Calculated properties

Q: What does GW (G0W0@PBE) give for defect chalcopyrite HgIn$_{2}$Se$_{4}$?
A: The computed band gap is 1.22 eV.
Experiment gives it a band gap of 1.45 eV.

Task: estimate the DFT-HSE06 result for CuPt-ordered Ga$_{2}$PAs (#160) (biaxially strained by +1% in the (0001) plane, cell otherwise fixed).
Answer: computed band gap 1.75 eV
In experiments on unstrained Ga2PAs (alloy, F-43m), the band gap is 2.0 eV (300 K).

Task: estimate the CAM-B3LYP result for LuAlTa$_{2}$O$_{8}$ (#44) (cell parameters taken from ScAlTa$_{2}$O$_{8}$).
Answer: computed band gap 7.66 eV

Q: What does DFT-HSE06 give for CsErS2 (R-3m) (-1.2% biaxial strain in the (0001) plane)?
A: The computed band gap is 3.00 eV.

Task: estimate the DFT-HSE06 result for MgCdZn$_{2}$S$_{4}$ (#160).
Answer: computed band gap 2.88 eV

Q: What does DFT-HSE06 give for MgCd$_{2}$Hg$_{2}$Te$_{5}$ (#160) (biaxially strained by -1% in the (0001) plane)?
A: The computed band gap is 0.88 eV.

Task: estimate the DFT-PBEsol result for BaS3 (Aea2).
Answer: computed band gap 0.96 eV
In experiments on BaS3 (P-421m), the band gap is 2.51 eV (nanostructure, diffuse reflectance).

Q: What does HSEsol give for In$_{2}$Ga$_{3}$PAs$_{4}$ (#160)?
A: The computed band gap is 0.85 eV.

Task: estimate the DSH result for AgBGeO4 (I-4).
Answer: computed band gap 5.52 eV

Q: What does DFT-r2SCAN give for HgCdC$_{4}$N$_{4}$S$_{4}$ (#82) (uniaxial strain ∥ [100]: +1.5%)?
A: The computed band gap is 2.82 eV.
When unstrained HgCdC4N4S4 (I-4) is measured, the band gap is 3.27 eV.

Q: What does PBEsol+DMFT give for FeAgNi (#107) (cell parameters taken from FeRhNi)?
A: The computed band gap is 0.00 eV.

Q: What does HSE12 give for V$_{4}$GaSnC$_{2}$ (#187)?
A: The computed band gap is 0.00 eV.